Simulation summary

## CaAl2P2 (P63/mmc)
PBEsol, with the gap widened to HSE06's results
ε_∞ (scissor-corrected to the HSE06 gap): 9.3
static dielectric constant ε_0 with a scissor correction to the HSE06 gap: 14.6

## cobalticyanic acid (P-31m, no. 162)
r2SCAN+rVV10 results
formation enthalpy: 0.29 eV/atom

## CuHgMn2O6 (C2/m)
r2SCAN+U results
formation enthalpy: -1.33 eV/atom

## Mg2ZrO4(100) surface (C2/m, no. 12)
r2SCAN meta-GGA results
valence band maximum below the vacuum level: 6.58 eV

## LuZr2N3 (P-3m1), spin-orbit: if heavy
Ziman's formula (on r2SCAN's electron-phonon coupling, with PBEsol's spin-orbit correction) results
temperature coefficient of the phonon-limited resistivity at 300 K (r2SCAN, with any spin-orbit correction): 0.434 % per K

## LuMn6AlGe5 (P-6m2, no. 187), double counting: fixed, bands: r2scan, kelvin: 600
r2SCAN+DMFT at 600 K with a fixed double counting, paramagnetic, with an assumed rate for phonons results
dc resistivity ρ at T = 600 K (DMFT): 192 μΩ cm
DMFT thermopower in the paramagnetic state at 600 K: -3 μV/K

## Zn2TeSe (R3m, no. 160)
r2SCAN meta-GGA results
formation enthalpy: -0.68 eV/atom

## zinc tungstate (P2/c, no. 13)
HSE06 hybrid DFT results
hole Fermi surface complexity factor (HSE06): 5.0
HSE06 hole effective mass along the lightest direction: 1.65 m_0
HSE06-calculated hole mass m_h along the highest-mass direction: 3.50 m_0
minimum vertical separation between the two highest valence bands near the VBM (HSE06): 0.09 eV
assured N_v*K* for holes (HSE06): 2.5
assured HSE06 hole DOS effective mass: 3.69 m_0

## FeAlO3 (R-3)
r2SCAN meta-GGA results
density: 4.64 g/cm3
energy relative to the most stable decomposition products: 60 meV atom⁻¹
cohesive energy (E_coh): 5.79 eV/atom

## HfZr5N5 (C2/m, no. 12)
r2SCAN meta-GGA results
cell volume per atom: 13.1 A^3/atom

## Mg3SeS2 (Cc)
r2SCAN meta-GGA results
r2SCAN-BTE phonon thermal conductivity at 300 K, maximised over all directions: 14.72 W/(m K)

## β-Sn (I41/amd)
r2SCAN meta-GGA results
cell volume per atom: 27.6 A^3/atom
lab value: volume 27.06 Å³/atom (298 K, diffraction)

## bilayer strontium ruthenate (I4/mmm, no. 139)
r2SCAN meta-GGA results
modulus of rigidity: 81 GPa
Young's modulus (Y): 206 GPa

## NiMnSb2O6 (C2/c, no. 15)
r2SCAN+U results
modulus of rigidity: 62 GPa
Young's modulus (Y): 153 GPa

## Hg2CdTe3 (Cc, no. 9), temperature: 300
GGA-PBEsol results
four-phonon scattering fraction for heat-carrying phonons at 300 K (BTE, PBEsol): 42.3 %
PBEsol BTE phonon MFP at 50% thermal conductivity accumulation at 300 K: 94.0 nm

## β-manganese pyrovanadate (C2/m, no. 12)
r2SCAN+U results
formation enthalpy: -2.33 eV/atom